[WC] rhombohedral MgZnSn2O6 (R3), Mg(Zn)⁰, 40-atom host supercell: computed maximum bandgap in the neighbourhood of the Fermi energy = 1.893 eV, computed gap between the highest occupied and lowest unoccupied levels = 1.893 eV
[DFT (PBEsol)] fcc Al: a = 4.012 angstrom, ρ_calc = 2.775 g/cm3, avg. NN distance r_NN = 2.837 angstrom, minimum atomic pair distance r_min = 2.837 angstrom [experiment: a = 4.05 Å, density = 2.7 g/cm³ (fcc)]
[DFT (PBE)] 3R-AgInO2, H(i)⁰, 28-atom supercell, referenced to the pure elements: formation enthalpy = 0.35 eV
[AM05] RhGe (Pnma), (100) surface, 5.7 Å film: work function φ = 4.64 eV
[PET-OMat-S (machine-learned potential)] In3Al2As4Sb (R3m): atomic volume = 28.3 Å³ per atom
[DFT (PBEsol)] CoNiSi4 (Pmmn): atomic volume = 12.6 Å³ per atom
[r2SCAN meta-GGA] monoclinic NiTi, Va(Ti)⁰, -1.5% biaxial (010) strain, 24-atom supercell, Ti-rich conditions (remark: doubtful: it includes the strain energy of another functional's geometry): formation enthalpy = 3.23 eV
[DFT-LDA] WMoO6 (Amm2), sheet, 1 layer: cleavage energy = 0.41 J/m^2
[PET-OMat-S (machine-learned potential)] NbSiC2 (P3m1), (11-20) surface, 8.0 Å film: E_surf = 1.75 J/m^2
[r²SCAN+rVV10] rhombohedral PbSb2Te4 (R-3m), isolated sheet, 2L: electron affinity (EA) = 4.29 eV
[GLLB-SC] orthorhombic SbSBr (Pnma): computed maximum bandgap in the neighbourhood of the Fermi energy = 2.799 eV, computed gap between the highest occupied and lowest unoccupied levels = 2.799 eV [experiment: band gap = 2.2 eV]
[DFT (PBEsol)] monoclinic Zn3Ti2Ge3 (C2/m), Ga(Zn) (next to 2 Ge, 4 Ti and 6 Zn), dopant: Ga, 11.1%: a = 9.418 angstrom, lattice parameter b = 3.724 angstrom, lattice constant c = 7.455 angstrom, mean dopant–neighbour distance over the 12 closest atoms = 2.795 angstrom, lattice volume change on a per-atom basis = 0.023 %
[DFT (PBEsol)] rock-salt TiC: average DOS within approximately ±0.4 eV of the Fermi level = 0.158 states/eV per atom
[RPBE] tetragonal CePd2Si2 (I4/mmm), Ga(Si), -1.6% (001) epitaxial strain, dopant fraction 1/10 (remark: doubtful: it includes the strain energy of another functional's geometry): ΔE_sub = 0.61 eV
[DFT (PBE)] Na2Bi2S3Te (Cm): electron effective mass = 0.22 m_0
[r²SCAN+D3(BJ)] trigonal NbWSSe3 (P3m1), Ta(W), 1 in every 4 substituted: ΔE_sub = -0.91 eV
[DFT (PBEsol)] monoclinic MnFe3Co4P4 (Pm): atomic volume = 10.6 Å³ per atom
[HSE06@PBE] GeSe, sheet: VBM depth below vacuum = 4.81 eV
[DFT-LDA] ZrNBr, sheet: a = 3.566 angstrom, lattice parameter b = 4.069 angstrom, geometric thickness (center to center of the outermost atoms) = 5.879 angstrom
[DFT (PBEsol)] CdZnTe2 (R3m), (11-20) surface, 8.9 Å film: VBM depth below vacuum = 5.27 eV
[DFT (PBE)] half-Heusler YAuSn, (110) surface plane, 4.7 Å slab: VBM depth below vacuum = 3.88 eV
[HSE06+D3(BJ)-ATM] trigonal In2Ga2SSe3 (P3m1), As(Se) (site 2 of 3), dopant: As, 8.33% (remark: doubtful): M_tot per cell = 0.500 μ_B, highest spin moment of any atom = 0.103 μ_B
[DFT (PBE)] cubic TiWCu4 (F-43m), Ta(W), dopant: Ta, 12.5%: average DOS within approximately ±0.4 eV of the Fermi level = 1.106 states/eV per atom, spin polarization P close to the Fermi level = -9.71 %, M_tot per cell = 14.2 μ_B, highest spin moment of any atom = 0.718 μ_B
[DFT (PBEsol)] RhPt (P4/mmm): average DOS within approximately ±0.2 eV of the Fermi level = 1.744 states/eV per atom